DFT results

NbOBr2 [C2, #5], isolated sheet, 1 layer
functional: r2SCAN+D3(BJ)
electron affinity: 4.8 eV

PbClBr [Pnma]
functional: DFT-HSE06
volume: 29 Å³/atom

Ti2RuAu [P4/mmm]
functional: DFT-r2SCAN
lattice constant a: 3.051 Å
lattice constant c: 6.760 Å

Hf2TiRh2NiAl3 [Amm2, #38], neutral antisite Al on the Rh sublattice, 27-atom cell
functional: DFT-r2SCAN
density of states within about 0.4 eV of the Fermi level: 0.397 states/eV per atom

Sc3FeGa3Sn2 [P-62m, #189]
functional: DFT-r2SCAN
lattice constant a: 6.993 Å
lattice constant c: 4.070 Å

Ba2MgS2I2 [I4/mmm, #139], (100) facet, 7.4 Å film
functional: WC
ionization potential: 3.8 eV

Hf2SnS3Se3 [P3m1, #156], neutral antisite Se on the S sublattice (site 1 of 3), 63-atom cell
functional: r2SCAN+D3(BJ)
mean outward shift of the defect site's first shell of neighbours: 0.032 Å
largest shift of a host atom: 0.032 Å

Hf2NbTe2 [I4/mmm, #139]
functional: r2SCAN+D3(BJ)
volume: 24 Å³/atom

Ca2PbBr6 [C2/m, #12], isolated sheet, 1 layer
functional: r2SCAN+D3(BJ)
electron effective mass: 0.71 m_e

Cu3Sn [I4/mmm, #139], (100) facet, 9.6 Å film
functional: MS-PBEl
work function: 4.4 eV

Ga2Te4Se [C2/m]
functional: rVV10
shear modulus (Hill average): 13.42 GPa
Young's modulus (Hill average): 33.81 GPa
highest zone-centre vibration of the computed cell: 231.9 cm⁻¹
Poisson's ratio (Hill average): 0.260

Mg4Pd2Ag3 [P-3m1, #164], (10-10) facet, 11.7 Å film
functional: DFT-PBEsol
density of states within about 0.2 eV of the Fermi level: 0.392 states/eV per atom

TiAlN [I-4m2, #119], Zr dopant on a Ti site, 1 in 10
functional: DFT-r2SCAN
lattice constant c: 8.104 Å
mean distance from the doped site to its 3 nearest neighbours: 2.250 Å
change in volume per atom: 2.867 %

Cu2AlTeSe2 [Cm], Cl substituting for Te, 1 in 6
functional: r2SCAN+rVV10
remark: doubtful: it includes the strain energy of another functional's geometry
substitution energy: -1.2 eV

Rh2Pd [P-3m1, #164], Au dopant on a Pd site, 1 in 9
functional: DFT (LDA)
density of states within about 0.4 eV of the Fermi level: 1.592 states/eV per atom

rhombohedral LaGaO3 [R-3c], neutral La vacancy, 30-atom cell
functional: DFT-r2SCAN
theoretical widest gap near the Fermi level: 3.344 eV
theoretical gap between filled and empty levels: 0.064 eV
experimental value: undoped LaGaO3 (Pnma): band gap = 4.4 eV

Cu3Au-type Sc3In, neutral In vacancy, 32-atom cell
functional: DFT-PBEsol
density of states within about 0.4 eV of the Fermi level: 1.573 states/eV per atom

MgHf2Ir3 [P4/mmm], (101) surface, 9.0 Å film
functional: WC
theoretical band gap: 0.0 eV

Li2CuAs [P-3m1, #164], Na dopant on a Li site, 1 in 36
functional: PET-OMAD-S (machine-learned potential)
substitution energy: 0.8 eV

Ga2Al4P3As3 [Cm], Si substituting for P (site 3 of 3), 1 in 6
functional: DFT-HSE06
theoretical widest gap near the Fermi level: 1.576 eV
theoretical gap between filled and empty levels: 0.000 eV

MgIn2SnO6 [R3, #146]
functional: N12-SX
theoretical widest gap near the Fermi level: 3.632 eV
theoretical gap between filled and empty levels: 3.632 eV

Mg3BN3 [P63/m, #176], (0001) facet, 8.9 Å film
functional: MVS
theoretical band gap: 2.8 eV

BeZnSe2 [Pmn21]
functional: DFT-r2SCAN
formation energy: -0.9 eV/atom

Rh5NiAl6 [Immm, #71]
functional: DFT-PBEsol
lattice constant a: 4.194 Å
lattice constant b: 5.881 Å
lattice constant c: 12.60 Å
density: 7.857 g/cm³
mean distance to the nearest neighbour: 2.545 Å
mean distance from Rh to its 8 nearest neighbours: 2.567 Å